| Formula | Symmetry | Case | experimental value | Theory | Remark | Result |
|---|---|---|---|---|---|---|
| trigonal PtNi2Si6 | P-3m1, no. 164 | - | - | rVV10 | - | average volume per atom 14.8 Å³ per atom |
| CsRbTiCl6 | F-43m | - | - | SevenNet-0 (machine-learned potential) | - | B_0 10 GPa |
| trigonal W3NbS7Se | P3m1, no. 156 | +2% biaxial strain in the (0001) plane | - | optB88-vdW | - | calculated electronic band gap 0.00 eV |
| orthorhombic Cd3In | Immm, no. 71 | -1.6% uniaxial strain along [100] | - | GGA-PBEsol | - | length of lattice vector a 2.879 Å; b lattice parameter 5.568 Å; length of lattice vector c 11.20 Å; D_calc 8.366 g/cm^3; mean NN distance 2.879 Å; minimum first-shell coordination distance d_min of In 2.879 Å |
| trigonal NbW2MoS8 | P3m1, no. 156 | -1% biaxial strain in the (0001) plane | - | PBE+D3(BJ) | - | average volume per atom 17.3 Å³ per atom |
| tetragonal RuAl2 | I4/mmm, no. 139 | - | - | SevenNet-0 (machine-learned potential) | - | average volume per atom 14.1 Å³ per atom |
| monoclinic In2Ga2SbAs3 | Pm, no. 6 | - | - | GGA-PBEsol | doubtful | isotropic shear modulus μ (Hill approximation) 29.36 GPa; modulus of elasticity (Hill average) 75.13 GPa; ν_H 0.280; empirically estimated Vickers hardness 4.433 GPa; polycrystalline longitudinal sound velocity 4.160 km/s; polycrystalline transverse sound velocity 2.301 km/s |
| tetragonal Mg2SnSiN4 | I-4, no. 82 | +3% biaxial strain in the (100) plane | - | HSE06@PBE | - | calculated minimum direct energy gap 3.342 eV |
| L12 TaIr3 | Pm-3m | - | - | LDA | - | N(E) within ~0.2 eV of E_F 0.380 states/eV per atom; mean magnitude of the group velocity on the Fermi surface 5.946 10⁵ m/s |
| Cu2AgSn | Fm-3m | - | - | r²SCAN | - | N(E) within ~0.2 eV of E_F 0.206 states/eV per atom; mean magnitude of the group velocity on the Fermi surface 13.02 10⁵ m/s |
| trigonal CdZnSSe | P3m1, no. 156 | at 4 GPa | Cd0.5Zn0.5S0.5Se0.5 (wurtzite, P63mc): band gap 2.43 eV (film, 300 K, optical transmission) | LAK | - | calculated electronic band gap 1.49 eV |
| Hf2ZrSiO8 | P2 | - | - | r²SCAN | - | D_calc 6.687 g/cm^3; mean NN distance 1.908 Å; length of lattice vector a 5.442 Å; b lattice parameter 5.470 Å; length of lattice vector c 5.715 Å; cell angle beta (conventional cell) 118.1 degrees |
| monoclinic Al4PAsSb2 | Cm, no. 8 | - | - | GGA-PBEsol | - | length of lattice vector a 13.81 Å; b lattice parameter 4.148 Å; length of lattice vector c 7.181 Å; D_calc 3.749 g/cm^3; mean NN distance 2.473 Å; cell angle beta (conventional cell) 100.0 degrees |
| trigonal ordered In0.5Ga0.5Se | P-3m1, no. 164 | - | - | LDA | - | calculated minimum direct energy gap 0.197 eV |
| rhombohedral ordered GaTe0.5Se0.5 | R3m, no. 160 | -2.25% biaxial strain in the (0001) plane | - | PBE+D3(BJ) | - | lowest ω_opt(Γ) (< 0 if imaginary) 49.06 cm⁻¹ |
| half-Heusler MgAuSn | - | +2.4% uniaxial strain along [110] | unstrained MgAuSn (F-43m): volume 21.95 Å³/atom (diffraction) | GGA-PBEsol | - | average volume per atom 22.2 Å³ per atom |
| trigonal HfW3Mo2N6 | P-3m1, no. 164 | - | - | LDA | - | average volume per atom 10.0 Å³ per atom |
| trigonal TiReS3Se | P3m1, no. 156 | - | - | r²SCAN | - | N(E) within ~0.2 eV of E_F 0.515 states/eV per atom; spin polarisation in the vicinity of the Fermi level 71.47 %; maximum local spin moment 0.489 Bohr magnetons |
| tetragonal Sr2TiNbO6 | P4/mmm, no. 123 | - | - | SevenNet-l3i5 (machine-learned potential) | - | average volume per atom 13.0 Å³ per atom |
| tetragonal CoAu3AgCd3 | P4mm, no. 99 | -2.4% uniaxial strain along [001] | - | GGA-PBE | - | length of lattice vector a 4.316 Å; length of lattice vector c 7.792 Å; D_calc 12.52 g/cm^3; mean NN distance 2.863 Å; minimum first-shell coordination distance d_min of Co 2.789 Å; maximum distance from Co to its first-shell neighbors 3.052 Å |
| Y2O3 | R-3c | on the lattice of In2O3 | unstrained Y2O3 (cubic, Ia-3): band gap 5.6 eV | HSE | - | calculated minimum direct energy gap 6.758 eV |
| SnSi2Ge3 | Cm | Cm order | - | r²SCAN | - | directional harmonic mean hole mass ⟨1/m_h*⟩⁻¹ 0.108 m_0; energy relative to the Cc ordering 19.48 meV/atom |
| hexagonal TiTaSi2 | P-6m2, no. 187 | +2.4% uniaxial strain along [001] | - | r²SCAN | - | average volume per atom 15.4 Å³ per atom |
| Hf2VSe6 | - | sheet, +1% biaxial strain in its plane | - | PW91 | - | net spin moment 0.13 μB/atom |
| In2GaAlN4 | Cm | - | - | SCAN | - | calculated minimum direct energy gap 0.860 eV |
| γ-TiH | P4_2/mmc, no. 131 | +2.4% biaxial strain in the (001) plane, other dimensions held | - | GGA-PBEsol | without LO-TO splitting | highest Γ-point phonon frequency 1388 cm⁻¹ |
| monoclinic ordered ZrAs1.25P0.75 | Pm, no. 6 | - | - | PET-OMAD-S (machine-learned potential) | - | average volume per atom 17.8 Å³ per atom |
| trigonal TiSiC2 | P3m1, no. 156 | - | - | PET-OMAD-S (machine-learned potential) | - | isotropic shear modulus μ (Hill approximation) 79.62 GPa; modulus of elasticity (Hill average) 208.3 GPa; C11 321.6 GPa; C12 112.3 GPa; C13 107.7 GPa; C33 332.8 GPa |
| tetragonal Mo3Fe3Al2C2 | P-4m2, no. 115 | - | - | GGA-PBE | - | N(E) within ~0.2 eV of E_F 0.812 states/eV per atom; spin polarisation in the vicinity of the Fermi level -20.13 %; maximum local spin moment 1.717 Bohr magnetons |
| CdZn2S3 | I-4m2 | +1% biaxial strain in the (001) plane | - | PET-OMat-S (machine-learned potential) | - | average volume per atom 22.2 Å³ per atom |
| SnWS2Se2 | P2/m | - | - | LDA (VWN) | - | N(E) within ~0.2 eV of E_F 0.411 states/eV per atom |
| tetragonal FeCo3PdNi3 | P-4m2, no. 115 | - | - | GGA-PBEsol | - | length of lattice vector a 3.543 Å; length of lattice vector c 7.039 Å; D_calc 9.680 g/cm^3; mean NN distance 2.462 Å; minimum first-shell coordination distance d_min of Co 2.443 Å; maximum distance from Co to its first-shell neighbors 2.552 Å |